First-principles data

Formula; Space group; System; measured; Functional; Remark; Result
Rb2FeAl3; P4/nmm; -; -; r2SCAN meta-GGA; -; atomic volume 34.9 A^3/atom
(11-22)-oriented ZrTi3Mn6Si2 surface; P3m1; -; -; r2SCAN meta-GGA; -; surface energy γ 2.09 J m⁻²
Th2Se3; Pnma; -; -; r2SCAN meta-GGA; the magnetic order is undecided; total magnetic moment per atom 0.10 μB per atom
AgTaSb2S6; P2_1/c; -; -; r²SCAN+rVV10; -; total magnetic moment per atom 0.00 μB per atom
Ge7O23H18; R3; -; -; HSE06+D3; -; computed bandgap energy 5.41 eV
Ag3InHfO5; Cm; -; -; r2SCAN meta-GGA; -; ΔHf -1.57 eV per atom
Ho2CrO5; Pnma; -; -; r²SCANh; 4f levels left out; computed bandgap energy 2.25 eV
Ga2ZrO3; P2_1/c; -; -; r2SCAN meta-GGA; -; "density 5.50 g/cm^3; E_hull (compound itself excluded from the hull) 61 meV/atom; cohesion energy 5.71 eV per atom; density of states at the Fermi level 0.07 per eV per atom"
LuNiO2; I4_1/amd; -; -; r²SCAN+U; -; "density 8.90 g/cm^3; E_hull (compound itself excluded from the hull) 328 meV/atom"
Ca2MnTaO6; P2_1/c; -; -; r2SCAN meta-GGA; -; atomic volume 11.6 A^3/atom
BaNiC; I4/mmm; -; -; r2SCAN meta-GGA; -; "density 5.38 g/cm^3; E_hull (compound itself excluded from the hull) 343 meV/atom; cohesion energy 4.55 eV per atom; density of states at the Fermi level 0.52 per eV per atom"
CuCo2S4; Fd-3m; double counting: fixed, kelvin: 600; CuCo2S4 (Fd-3m): band gap 0 eV (a metal, no gap); PBEsol+DMFT at 600 K with a fixed double counting, paramagnetic; -; "DMFT spectral gap in the paramagnetic state 0.0 eV; mass enhancement m*/m from DFT+DMFT 1.10; DMFT-calculated electronic heat capacity coefficient per f.u. 11.8 mJ/(mol K²); max. long-lived local moment mz (DMFT, PM phase) 0.10 μ_B; largest DMFT instantaneous on-site magnetic moment (z component) 1.31 μ_B"
(001)-oriented La2O3 surface; Pbcn; -; -; r2SCAN meta-GGA; -; surface energy γ 0.92 J m⁻²
Ag2Nb2S5; Pnma; -; -; r²SCAN+rVV10; -; "density 5.45 g/cm^3; E_hull (compound itself excluded from the hull) 20 meV/atom; cohesion energy 4.77 eV per atom"
Mn4CoGa; P4_2/mmc; -; -; r2SCAN meta-GGA; -; total magnetic moment per atom 0.00 μB per atom
BiZn2RhO5; Cm; -; -; r²SCAN+rVV10; -; "density 8.05 g/cm^3; E_hull (compound itself excluded from the hull) 40 meV/atom; cohesion energy 4.23 eV per atom"